Simulation summary

According to r2SCAN, CsI2Br [R3m] has an average volume per atom of 45.0 Å^3/atom.
At the r2SCAN level, Ti6AuBi [Pm-3] shows an average volume per atom of 17.4 Å^3/atom.
According to r2SCAN, LaThTaO6 [P-62c] has an average volume per atom of 14.6 Å^3/atom.
As measured, Cd(IO3)2 (P212121) has a volume of 15.86 Å³/atom (diffraction). According to PBEsol, Cd(IO3)2 [P1] has an average volume per atom of 15.4 Å^3/atom.
At the r²SCAN+rVV10 level, CaAu3P2 [P6_3/mmc] shows an average volume per atom of 21.4 Å^3/atom.
According to optB86b-vdW, AcBiTe [P4/nmm] has an average volume per atom of 34.8 Å^3/atom.
According to r2SCAN, SrLaScO4 [Cmc2_1] has an average volume per atom of 14.8 Å^3/atom.
According to PBEsol, In2Se2S [Cc] has an average volume per atom of 27.8 Å^3/atom.
According to vdW-DF3-opt2, RbRuP [P4/nmm] has an average volume per atom of 28.8 Å^3/atom.
Experiment gives PbSb2O6 (P-31m) a volume of 14.54 Å³/atom (diffraction). According to r2SCAN, PbSb2O6 [P-31m] has an average volume per atom of 14.7 Å^3/atom.
Experiment gives Ba(SCN)2 (C2/c) a volume of 21.29 Å³/atom (diffraction). At the r2SCAN level, Ba(SCN)2 [I4cm] shows an average volume per atom of 22.5 Å^3/atom.
According to r2SCAN, KTi3Bi5 [P6/mmm] has an average volume per atom of 30.1 Å^3/atom.
At the r2SCAN level, CsScP2O7 [R3m] shows an average volume per atom of 15.3 Å^3/atom.
According to r²SCAN+rVV10, CaBiO2Br [P2_1/m] has an average volume per atom of 20.6 Å^3/atom.
According to r2SCAN, Fe3AuN [Pm-3m] has an average volume per atom of 11.7 Å^3/atom.
At the LDA level, BaLaSi4 [I-4m2] shows an average volume per atom of 22.2 Å^3/atom.
According to r²SCAN+rVV10, AgIn2SbBr6 [Fm-3m] has an average volume per atom of 33.1 Å^3/atom.
Measurements on VO(PO4) (Pnma) find a volume of 11.87 Å³/atom (diffraction). According to r2SCAN, epsilon-VO(PO4) [Cc] has an average volume per atom of 11.7 Å^3/atom.
According to optB86b-vdW, MoI2F6 [Fmmm] has an average volume per atom of 20.3 Å^3/atom.
According to HSE06, SrAlSiH [P3m1] has an average volume per atom of 19.0 Å^3/atom.
At the r²SCAN+rVV10 level, RbSc5Te8 [C2/m] shows an average volume per atom of 31.4 Å^3/atom.
According to r2SCAN, TlCuHfS3 [Cmcm] has an average volume per atom of 21.5 Å^3/atom.
According to r2SCAN, Au2Al [Pnma] has an average volume per atom of 16.5 Å^3/atom.
According to r²SCAN+rVV10, RbGeIBr2 [Amm2] has an average volume per atom of 36.2 Å^3/atom.
According to r2SCAN, LaAu3TlIn3 [Pmm2] has an average volume per atom of 24.3 Å^3/atom.
Experiment gives SrTl2 (P63/mmc) a volume of 30.53 Å³/atom (diffraction). At the r2SCAN level, SrTl2 [P6_3/mmc] shows an average volume per atom of 31.5 Å^3/atom.
At the r²SCAN+rVV10 level, MgSc2Te4 [Fd-3m] shows an average volume per atom of 31.3 Å^3/atom.
Measurements on GeO2 (P42/mnm) find a volume of 9.21 Å³/atom (diffraction). According to r²SCAN+rVV10, GeO2 [I-4m2] has an average volume per atom of 16.6 Å^3/atom.
Experimentally, Mg3BN3 (P63/mmc) has a volume of 12.46 Å³/atom (diffraction). At the r²SCAN+rVV10 level, Mg3BN3 [P4/mmm] shows an average volume per atom of 10.6 Å^3/atom.
At the r2SCAN level, KNi3GaS2 [R-3m] shows an average volume per atom of 19.8 Å^3/atom.
When Cs2Sn2O3 (Pnma) is measured, the volume is 26.63 Å³/atom (diffraction). At the r²SCAN+rVV10 level, Cs2Sn2O3 [C2/c] shows an average volume per atom of 25.1 Å^3/atom.
At the r2SCAN level, RbCeNi2As2 [P-3m1] shows an average volume per atom of 22.2 Å^3/atom.